Ca2N2Zn (space group I4/mmm) / GW (G₀W₀@PBEsol) / calculated smallest direct gap 1.993 eV; vs measured: smallest direct gap = 1.9 eV (crystalline Ca2N2Zn, powder)
FeSi-type RuSi / rSCAN / calculated smallest direct gap 0.392 eV; vs measured: band gap = 0.31 eV (activated resistivity)
GeIn2Na2S6 (space group Cc), +1.5% uniaxial strain parallel to [100] / HSE06@PBE / calculated smallest direct gap 3.208 eV; vs measured: unstrained GeIn2Na2S6 (Cc): band gap = 3.17 eV (powder, 298 K, UV-vis diffuse reflectance)
InGaAl4As6 (space group C222), +2.4% biaxial strain in the (001) plane / HSE06@PBE / calculated smallest direct gap 1.610 eV
As2O5 (space group Fdd2), +2.4% biaxial strain in the (100) plane, other dimensions held / HSE06@PBE / calculated smallest direct gap 3.987 eV
CaI3Na (space group Pnma) / PBE0@PBE / calculated smallest direct gap 5.418 eV
O6PbSrTi2 (space group Amm2), in the unit cell of BaSrTi2O6 / PBE / calculated smallest direct gap 1.894 eV
cubic perovskite O3SrTi, relaxed from Pmmm / PBE0 / calculated smallest direct gap 4.532 eV; vs measured: smallest direct gap = 3.75 eV (perovskite, ellipsometry)
B2 BrCs / PBE+D3(BJ) / calculated smallest direct gap 4.466 eV; vs measured: band gap = 7.3 eV
AuNa5O2S (space group P4/mmm), -1.6% (001) biaxial strain / PBE0@PBE / calculated smallest direct gap 4.300 eV
B3In2N3P2 (space group Cm), pressurized to 5 GPa / HSE06@PBE / calculated smallest direct gap 1.723 eV
YLuO3 (space group P3m1) / PBE / calculated smallest direct gap 4.262 eV